delafossite CuInO₂ (R-3m), -0.8% biaxial strain in the (11-20) plane | SevenNet-l3i5 (machine-learned potential) (remark: without LO-TO splitting) | maximum zone-center phonon frequency (no LO-TO splitting): 633 cm^-1 [observed: unstrained CuInO2 (3-layer polytype, R-3m): highest zone-centre phonon = 678 cm⁻¹ (powder, Raman)]